Formula & Space group & Method & Result & expt. \\
\hline
Ru: the Ru(0001) surface with 3 C and 1 O added, structure 7f8ed9 & - & PBEsol & energy from the start -0.31 eV & - \\
Gd$_{3}$Ni & Cmcm, #63 & DFT-r2SCAN & volume 27 Å³ per atom & Gd3Ni (Pnma): volume 26.74 Å³/atom (diffraction) \\